formula & symmetry & case & theory & result & experiment \\
\hline
CoTiO3 & R32 & - & r2SCAN & maximum local moment m_max 2.47 μ_B; magnetisation μ_0M 0.00 T; energy by which FM order is favored over the best competing order -17 meV per magnetic atom & CoTiO3 (ilmenite, R-3): ordered moment 3.08 μB (for Co, 1.5 K, neutron powder diffraction) \\
α-Zr5Si4 & - & (221) surface & r2SCAN & surface formation energy 1.93 J m⁻² & - \\
Sn3O4 & P21/c & - & TASK & calculated E_g,dir^TASK − E_g,fund^TASK 0.23 eV & - \\
CaRe2O8 & P-3m1 & - & r2SCAN & crystal density 4.37 g/cc; decomposition energy (negative if stable) -150 meV/atom; cohesive energy of the solid 5.79 eV/atom & CaRe2O8 (phase not stated): density 4.94 g/cm³ \\
Sr2GaO3Br & P4/nmm & - & DD-r2SCANH with spin-orbit coupling & calculated E_g 5.43 eV & - \\
NaAg23(PO4)8 & I-4 & - & r2SCANh & calculated E_g 1.54 eV & - \\
RbK3Li12Si4O16 & I4/m & - & PBEsol & bulk modulus B 69 GPa & - \\
3R-NbSe2 & R3m & point defect Va(Se)[0] & r2SCAN+rVV10 & change in total cell magnetization due to one vacancy -8.18 μ_B & - \\